Calculated properties

rVV10 run on In2SeS (space group R3m) finished: bulk modulus = 30 GPa
MACE-MPA-0+D3(BJ) (machine-learned potential) run on In5GaAs3P3 (space group Pm) finished: bulk modulus = 66 GPa
DFT-LDA run on CsSc3Au2Te6 (space group C2/m) finished: bulk modulus = 40 GPa
SevenNet-l3i5 (machine-learned potential) run on YInSi2O7 (space group C2) finished: bulk modulus = 138 GPa
DFT (PBEsol) run on NaGaTe2 (space group I4/mcm) finished: bulk modulus = 26 GPa
MACE-MPA-0 (machine-learned potential) run on VCo2NiSi2 (space group P21/m) finished: bulk modulus = 195 GPa
PET-MAD-S 1.6+D3(BJ) (machine-learned potential) run on Sb2SeTe2 (space group Cm) finished: bulk modulus = 29 GPa [experiment: Sb2SeTe2 (R-3m): bulk modulus = 44 GPa (powder, high-pressure X-ray diffraction)]
PET-OMAD-S+D3(BJ) (machine-learned potential) run on In2Ga2S3Te (space group Cm) finished: bulk modulus = 30 GPa
MACE-MPA-0 (machine-learned potential) run on InAsCrO6 (space group P312) finished: bulk modulus = 152 GPa
PET-OMAD-S (machine-learned potential) run on PbGeSi4C4Sn2 (space group Cm) finished: bulk modulus = 57 GPa
PET-OMat-S (machine-learned potential) run on HfTi2VO8 (space group P-1) finished: bulk modulus = 207 GPa
PET-OMat-S (machine-learned potential) run on HfZr2Ni3Al3 (space group Amm2) finished: bulk modulus = 133 GPa
DFT (r2SCAN) run on chalcopyrite BeSiAs2 finished: bulk modulus = 85 GPa
PET-OMat-S (machine-learned potential) run on In3Ga2Al3P3N5 (space group Cm) finished: bulk modulus = 106 GPa
SevenNet-l3i5 (machine-learned potential) run on MgHg2Te3 (space group I-4m2) finished: bulk modulus = 34 GPa
PET-OMat-S (machine-learned potential) run on Sc2GaAlN4 (space group I-4) finished: bulk modulus = 155 GPa
SevenNet-l3i5 (machine-learned potential) run on Hf5N5S2 (space group C2/m) finished: bulk modulus = 156 GPa
PET-OMat-S (machine-learned potential) run on Na4MoWO8 (space group F-43m) finished: bulk modulus = 52 GPa
DFT (PBE) run on HfMoN2 (space group P-6m2) finished: bulk modulus = 289 GPa
DFT (PBEsol) run on Ag3Al4 (space group I4/mmm) finished: bulk modulus = 100 GPa
DFT (PBEsol) run on ScInN2 (space group P3m1) finished: bulk modulus = 113 GPa
DFT (r2SCAN) run on diamond cubic elemental tin finished: bulk modulus = 44 GPa [experiment: bulk modulus = 42.6 GPa (α (diamond cubic))]
PET-OMat-S (machine-learned potential) run on Cu6PtNi (space group P-6m2) finished: bulk modulus = 160 GPa
SevenNet-0 (machine-learned potential) run on Sc3In2N5 (space group C2/m) finished: bulk modulus = 182 GPa
PET-OMAD-S (machine-learned potential) run on CsRbSnI6 (space group F-43m) finished: bulk modulus = 12 GPa
rev-vdW-DF2 run on ZrTiAl2Sb2 (space group F222) finished: bulk modulus = 90 GPa
DFT (PBE) run on HfWN2 (space group P-6m2) finished: bulk modulus = 294 GPa
SevenNet-0 (machine-learned potential) run on B8N4As3P (space group R3m) (remark: doubtful: it relaxed to a cell whose proportions differ from the given one's by over 8%) finished: bulk modulus = 268 GPa
GFN1-xTB (tight binding) run on Bi3TeSe2 (space group P3m1) finished: bulk modulus = 66 GPa
DFT (PBE) run on Li2GaPTe (space group P4/mmm) finished: bulk modulus = 40 GPa
GFN1-xTB (tight binding) run on Al3GaAs4 (space group P-43m) finished: bulk modulus = 65 GPa
r2SCAN+rVV10 run on WMoSe2Te2 (space group P-6m2) finished: bulk modulus = 45 GPa